Computed values

Within HSE06, InGaSc4N6 in Cm is found to have a calculated band gap of 2.63 eV.
Within r2SCAN, Mg$_{2}$HfO$_{4}$ in C2/m is found to have a cell volume per atom of 12.6 Å³ per atom.
HfW$_{3}$C$_{2}$As$_{2}$ in P3m1 was studied in HSE06, where its DOS within ~0.2 eV of E$_{F}$ equals 0.366 states/eV per atom.
Mo4Ir3Pt in Cmm2 was studied in PET-OMat-S (machine-learned potential), where its K$_{0}$ equals 291 GPa.
Within r2SCAN, TaAgCo$_{2}$ in P4/mmm (remark: doubtful: two programs disagree under PBEsol) is found to have an isotropically averaged Drude plasma energy of 2.196 eV and an unscreened plasma energy in the basal plane of 2.157 eV.
Within r2SCAN, In4Ga2P3As3 in P3m1 is found to have a formation enthalpy of -0.38 eV atom⁻¹.
Within HSE06, Mg2VAs3 in Cmc21 is found to have a cell volume per atom of 24.9 Å³ per atom.
Within r2SCAN, Ga$_{2}$SeTe$_{2}$ in Imm2 is found to have a calculated E$_{g}$ (direct) of 1.509 eV. Experiment gives Ga2SeTe2 (defect zincblende, vacancies without long-range order, F-43m) a band gap of 1.27 eV (optical transmission and reflectance).